crystal, space group, system, method, result, measured
orthorhombic CoPt₂, "Immm, no. 71", +−+− spin arrangement, AM05, magnetization M 0.0 Bohr magnetons per atom, -
rhombohedral Co₂NiAl₅, "R-3m, no. 166", at 3 GPa, MEAM (force field), volume per atom 14 Å³ per atom, -
In2GaAlN4, Imm2, +1% biaxial strain in the (001) plane, HSE06, calculated minimum direct band gap 1.723 eV; total energy per atom referenced to zero strain 1.512 meV atom⁻¹; avg. in-plane stress (+ = tension) 1.893 GPa, -
Ge3Si, C2/m, +1% uniaxial strain along [100], r²SCAN, volume per atom 22 Å³ per atom, -
perfluoronaphthalene (C₁₀F₈), -, at 1 GPa, r2SCAN+D4, volume per atom 11 Å³ per atom, "C10F8 (P21/c) at ambient pressure: volume = 11.76 Å³/atom (100 K, diffraction)"
cubic Cs₂SiF₆ (caesium hexafluorosilicate), "Fm-3m, no. 225", ε_biax = -1% in the (111) plane, GW (G0W0 from PBEsol), calculated band gap 10.7 eV, -
ilmenite-type zinc metatitanate, -, under uniaxial strain of -1% in the [0001] direction, HSE06, calculated band gap 4.8 eV, unstrained ZnTiO3 (R-3): band gap = 3.06 eV
HfIrAg, Cmcm, on the lattice of HfIrCu, r²SCAN, ΘD (elastic) 295.0 K, -
tetragonal LiAg₂TaSe₄, "P-42m, no. 111", -, DD-r2SCANH, calculated band gap 2.8 eV, -
monoclinic AgPb₂As₃, "Cc, no. 9", -, PBEsol, formation energy from the elements 0.2 eV atom⁻¹, -
TiPdNiAl, P-6m2, +2% biaxial strain in the (10-10) plane, HSE06, calculated band gap 0.0 eV, -
tetragonal URhP₂, "P4/nmm, no. 129", -, r²SCAN, calculated band gap 0.0 eV, -
triclinic C₂₆H₁₀F₂N₄S₂, "P-1, no. 2", at 1 GPa, HSE06+D3, lattice constant a 6.968 Å; b-axis lattice constant 7.695 Å; c-axis lattice parameter 8.914 Å; density 1.693 g/cc; average nearest-neighbor distance ⟨dNN⟩ 1.216 Å; shortest center-to-vertex distance in the H coordination polyhedron 1.078 Å, "C26H10F2N4S2 (P-1): a = 7.163, b = 7.947, c = 9.111 Å (single crystal, 294 K, single-crystal X-ray diffraction, on the paper's own axes)"
trigonal TiPd₂O₆, "P-31m, no. 162", using the ZrPd₂O₆ cell parameters, r²SCAN, bulk modulus 153 GPa, -
monoclinic LiP₃O₈, "C2/m, no. 12", -, r²SCAN, formation energy from the elements -2.2 eV atom⁻¹, -
triclinic C₁₆H₂₂Br₆F₂Sb₂Sn, "P-1, no. 2", -, r2SCAN+D3(BJ), calculated band gap 2.3 eV, -